DFT results

When a freestanding sheet of rhombohedral SnSb2S2Te2 (space group No. 160) (number of layers: 1) is calculated with optB88-vdW (remark: doubtful), the E_vac − E_CBM is 3.47 eV.
When rhombohedral AlBAs2(11-20) surface (space group No. 160) (16.4-Å-thick slab) is calculated with DFT (PBE), the E_vac − E_CBM is 4.40 eV.
We ran DFT (PBEsol) on rutile-type CoF2(1 0 0) surface (6.9-Å-thick slab) and found that its max. atomic spin moment ms is 2.533 μB.
When CaCl2-type CaBr2(0 0 1) surface (4.3-Å-thick slab) is calculated with PET-MAD-S 1.6 (machine-learned potential), the γ_surf is 0.27 J/m2.
When tin on the arsenic site (Sn_As) in orthorhombic In4P3As (space group No. 38) (substituted fraction x = 1/4) is calculated with PBE+D3(BJ), the calculated highest occupied to lowest unoccupied eigenvalue gap is 0.000 eV.
When trigonal GeSi2C2Sn (space group No. 156) is calculated with PET-MAD-S 1.6 (machine-learned potential), the elastic modulus C44 is 77.93 GPa, the ν_VRH is 0.242, the Vickers hardness (empirical model) is 11.69 GPa, the polycrystalline longitudinal elastic wave velocity vl is 6.846 km s⁻¹, the polycrystalline transverse sound velocity is 3.995 km s⁻¹ and the elastic Debye temperature θD is 529.1 K.
We ran DFT (PBE) on PbAs2O6 (space group P-31m) and found that its average volume per atom is 13.6 Å3/atom.
When gallium on the silicon site (Ga_Si) (site 1 of 3) in trigonal Ge5Si3 (space group No. 156) (8.33% Ga-doped) is calculated with GFN1-xTB (tight binding), the calculated highest occupied to lowest unoccupied eigenvalue gap is 0.000 eV.
When Nb2ZrTiO8 (space group I-42m) is calculated with MACE-MPA-0 (machine-learned potential), the formation energy from the elements is -2.89 eV per atom.
When a neutral oxygen self-interstitial (O_i) in sinoite (Si2N2O) (periodic cell with 30 atoms) is calculated with DFT (PBEsol), the largest atomic shift in the host crystal is 0.661 Å.
We ran vdW-DF-C09 on a neutral molybdenum antisite on the tantalum site (Mo_Ta) in hexagonal TaMoSe2Te2 (space group No. 187) (periodic cell with 24 atoms) (remark: doubtful) and found that its DOS near EF (about ±0.4 eV) is 0.415 states/eV per atom.
When V (space group Im-3m) is calculated with WC, the DOS near EF (about ±0.2 eV) is 1.793 states/eV per atom and the Fermi-surface average of vF is 3.920 10⁵ m/s.
When a neutral Se vacancy (site 2 of 3) in Hf2Se3Te (space group P3m1) (24-atom cell) is calculated with DFT-LDA, the DOS near EF (about ±0.4 eV) is 0.337 states/eV per atom.
We ran DFT-LDA on the (11-20) surface of wurtzite InN (space group P63mc) (3.5 Å film) and found that its calculated minimum vertical band gap is 1.195 eV. As measured, bulk InN (wurtzite, P63mc) has a band gap of 0.69 eV (298 K).
When SnGe4Te5 (space group Cm) is calculated with GLLB-SC, the hole eff. mass (directional harmonic avg.) is 0.070 m_0.
We ran PBEsol+D3(BJ) on a neutral arsenic monovacancy (V_As) (next to 4 Ga) in monoclinic Ga2Al2P3As (space group No. 6) (relative to the pure elements, supercell of 32 atoms) (remark: doubtful: it includes the strain energy of another functional's geometry) and found that its E_form is 3.12 eV.
We ran PBE+U on tetragonal VNbO4 (space group No. 109) and found that its net magnetic moment μ is 0.33 Bohr magnetons per atom.
When orthorhombic Ga2AlPAs2(0 1 0) surface (space group No. 44) (6.0-Å-thick slab) is calculated with HSE06@PBE, the calculated band-gap energy is 0.94 eV.
We ran r2SCAN meta-GGA on monoclinic In2O3 (space group No. 12) and found that its closest atom–atom distance is 2.063 Å.
When cubic KNaTe (space group No. 216) is calculated with SevenNet-0+D3(BJ) (machine-learned potential), the average volume per atom is 37.9 Å3/atom. Experiment gives KNaTe (Pnma) a volume of 33.78 Å³/atom (diffraction).
We ran PBE+D3(BJ) on a freestanding sheet of orthorhombic Sb2S3 (space group No. 62) (number of layers: 1) and found that its average nearest-neighbor distance is 2.527 Å, its thickness between the outermost atoms is 5.141 Å, its a is 3.824 Å and its b is 10.59 Å.
We ran PBE+D3(BJ) on a freestanding sheet of monoclinic SnSSe (space group No. 12) (N = 2 layers) and found that its E_vac − E_CBM is 5.27 eV.
We ran DFT (PBE) on rhombohedral InGaAs2(11-20) surface (space group No. 160) (4.2-Å-thick slab) and found that its average nearest-neighbor distance is 2.505 Å, its extent of the slab's atomic coordinates along the surface normal is 2.892 Å and its closest atom–atom distance is 2.427 Å.
We ran DFT (PBEsol) on titanium on the tungsten site (Ti_W) in tetragonal W2B (space group No. 140) (substituted fraction x = 1/16) and found that its a is 5.540 Å, its c-axis lattice parameter is 4.745 Å, its average bond length at the dopant site (15 nearest neighbors) is 2.748 Å and its ΔV_atom/V_atom is -0.210 %.